Simulation summary

Calculations on rhombohedral Hg₃Zn₂Se₅ in R3m with r2SCAN meta-GGA yield a cell volume per atom of 26.7 Å3/atom. Calculations on hexagonal PdCu₃ in P6₃/mmc with EAM (force field) yield a cell volume per atom of 12.8 Å3/atom. Experiment gives PdCu3 (P4/mmm) a volume of 12.50 Å³/atom (diffraction). With r2SCAN meta-GGA, we obtain for trigonal Ga₅AlP₄As₂ in P3m1 (uniaxially strained by -2% along [11-20]) a cell volume per atom of 21.1 Å3/atom. With DFT-LDA, we obtain for Na2GeBrCl3 in Amm2 a cell volume per atom of 23.4 Å3/atom.